Formula  Space group  Case  Functional  Result  lab value
KAg9Zn2  I41/amd  (301) surface  DFT (r2SCAN)  γ_surf 0.8 J/m^2  -
ZnCu2SiTe2Se2  No. 1  -  r2SCAN+rVV10  calculated density 5.61 g/cc; energy above the convex hull of competing phases 31 meV atom⁻¹; cohesive energy 3.46 eV atom⁻¹  -
Al10MgO16  No. 160  gap: HSE06, wavelength: 193, thickness: 500  DFT (r2SCAN)  calculated Kane energy at the minimum direct band gap 0.12 eV  -
Na3Fe(CO3)(PO4) (sodium iron carbonate phosphate)  No. 11  -  r2SCAN+U  E_f -2.2 eV atom⁻¹  -
RuCo3Lu2  No. 194  -  DFT (r2SCAN)  E_f -0.3 eV atom⁻¹  -
BiCaLi  No. 62  (100) surface plane  DFT (r2SCAN)  γ_surf 0.7 J/m^2  -
ordered Mg0.75Hg0.25Te  No. 215  -  DFT (r2SCAN)  net magnetic moment μ 0.0 Bohr magnetons per atom  -
ilmenite-type ZnSnO3  R-3  -  hybrid DFT (HSE06)  calculated band gap E_g 3.4 eV  band gap 3.7 eV (powder, optical absorption)
InSbTe3  R3m  -  r2SCAN+rVV10  bulk modulus 30 GPa  -
V3(PO4)4  P21/c  -  r2SCAN+U  net magnetic moment μ 0.1 Bohr magnetons per atom  -
NbRuO4  No. 109  (110) surface plane  DFT (r2SCAN)  γ_surf 1.4 J/m^2  -
TiMoB2  Amm2  -  DFT (r2SCAN)  volume 10 Å³ per atom  -
La3Ge2Si2  No. 12  (001) surface plane  DFT (r2SCAN)  γ_surf 0.8 J/m^2  -
Ba2HOI  No. 67  -  r2SCAN+rVV10  volume 28 Å³ per atom  -
GaSe2  P-1  (-122) surface  r2SCAN+rVV10  γ_surf 0.3 J/m^2  -
Pb2Rh6B  No. 225  -  derived from r2SCAN and from the RPA on formation and cohesion (on r2SCAN's orbitals)  heat released on formation per unit volume in the random phase approximation 2.01 kJ/cm³  -